Simulation summary

Formula & Space group & Case & Method & Result & observed \\
\hline
rhombohedral ZnPb3S4 & R-3m, rhombohedral & - & hybrid DFT (HSE06) & theoretical direct gap E_g,dir 0.978 eV & - \\
Zn8SeTe7 & Pmm2 & +3.6% shear strain between [100] and [001] & hybrid DFT (HSE06) & theoretical direct gap E_g,dir 1.882 eV; median optical transition energy 5.426 eV & - \\
rhombohedral Rb3SbF6 & R3, rhombohedral & - & DFT (r2SCAN) & theoretical direct gap E_g,dir 5.007 eV & - \\
chalcopyrite CuGaS2 & - & under uniaxial strain of -2% in the [110] direction & hybrid DFT (HSE06) & theoretical direct gap E_g,dir 2.246 eV; energy relative to the unstrained structure 2.547 meV atom⁻¹; uniaxial stress (tension positive) -2.193 GPa & unstrained CuGaS2 (I-42d): band gap 2.4 eV \\
tetragonal Sr2CdO3 & I4/mmm, tetragonal & - & hybrid DFT (HSE06) & theoretical direct gap E_g,dir 3.193 eV & - \\
As2S3 & P-1 & +1.5% uniaxial strain along [010] & sX-LDA & theoretical direct gap E_g,dir 2.669 eV & unstrained As2S3 (phase not stated): smallest direct gap 2.8 eV (single crystal, absorption) \\
triclinic C28H30O2S2 & P-1, triclinic & P = 1 GPa & HSE06+D3(BJ) & theoretical direct gap E_g,dir 1.464 eV & - \\
rhombohedral Cd2Zn3Se3Te2 & R3m, rhombohedral & P = 1.5 GPa & hybrid DFT (HSE06) & theoretical direct gap E_g,dir 0.897 eV & - \\
monoclinic Cs4CuAuAs2 & C2/m, monoclinic & lattice parameters set to Cs4CuAgAs2 values & hybrid DFT (HSE06) & theoretical direct gap E_g,dir 1.669 eV & - \\
monoclinic Na6AsPS8 & Pm, monoclinic & under uniaxial strain of -1% in the [001] direction & PBE0 & theoretical direct gap E_g,dir 4.203 eV & - \\
BiNbO4 & Cmc21 & -2% uniaxial strain along [010] & hybrid DFT (HSE06) & theoretical direct gap E_g,dir 3.941 eV & BiNbO4 (P-1): optical gap 3.36 eV (at an unstated temperature, by diffuse reflectance, on a polycrystal) \\
orthorhombic ZrSeTe & I212121, orthorhombic & under uniaxial strain of +1% in the [010] direction & evGW0@r2SCAN & theoretical direct gap E_g,dir 2.748 eV; median optical transition energy 5.144 eV & - \\